{"compound": "TaBO₄ (tantalum orthoborate)", "space_group": "#88", "method": "r²SCAN", "volume [Å³/atom]": 8.1, "experiment": "TaBO4 (I41/amd): volume = 8.82 Å³/atom (diffraction)"}
{"compound": "EuAlSiN₃", "space_group": "#9", "method": "r²SCAN", "density [g/cm³]": 5.69, "energy above competing phases [meV/atom]": -2, "cohesive energy [eV/atom]": 5.60}
{"compound": "VO₂ (vanadium(IV) oxide)", "space_group": "#14", "method": "r2SCANh", "volume [Å³/atom]": 10.9, "experiment": "volume = 9.84 Å³/atom (diffraction)"}
{"compound": "AgInS₂ (AIS)", "space_group": "#119", "method": "GGA-PBE", "density [g/cm³]": 1.70, "energy above competing phases [meV/atom]": 169, "cohesive energy [eV/atom]": 3.01, "experiment": "AgInS2 (chalcopyrite, I-42d): density = 5 g/cm³ (X-ray)"}
{"compound": "SbPO4", "space_group": "P21/m", "method": "HSE", "calculated least direct gap [eV]": 5.97, "density [g/cm³]": 4.10, "experiment": "density = 4.45 g/cm³ (X-ray density)"}
{"compound": "KNaIn₂Te₄ (potassium sodium indium telluride)", "space_group": "#82", "method": "HSE", "calculated least direct gap [eV]": 2.01, "density [g/cm³]": 4.13, "energy above competing phases [meV/atom]": 33}
{"compound": "Li₄Cu₂Te₃ (lithium copper telluride)", "space_group": "#139", "method": "HSE", "calculated band gap [eV]": 2.35}
{"compound": "Ce2Si7", "space_group": "Cmmm", "method": "r²SCAN", "volume [Å³/atom]": 17.3}
{"compound": "TlNi₂S₂ (thallium nickel sulfide)", "space_group": "#139", "method": "r²SCAN", "formation energy [eV/atom]": -0.39}
{"compound": "YB₂C", "space_group": "#55", "method": "r²SCAN", "formation energy [eV/atom]": -0.61}
{"compound": "CsKO2", "space_group": "P-62m", "method": "HSE", "calculated band gap [eV]": 3.96}
{"compound": "EuIr₂Si₂ (europium iridium silicide)", "space_group": "#129", "method": "r²SCAN", "formation energy [eV/atom]": -1.00}
{"compound": "Fr₃SnBr₅ (francium tin bromide)", "space_group": "#193", "method": "r2SCAN+rVV10", "density [g/cm³]": 5.38, "energy above competing phases [meV/atom]": 48}
{"compound": "CaPdH₂ (calcium palladium hydride)", "space_group": "#123", "method": "r²SCAN", "volume [Å³/atom]": 12.0}
{"compound": "Cr₂Te₃ (dichromium tritelluride)", "space_group": "#163", "method": "r²SCAN", "magnetic moment [μB/atom]": 1.21, "experiment": "net moment = 0.8 μB/atom (from magnetisation measurements)"}
{"compound": "Hf₂Al₃C₄ (hafnium aluminum carbide)", "space_group": "#194", "method": "r²SCAN", "volume [Å³/atom]": 11.7}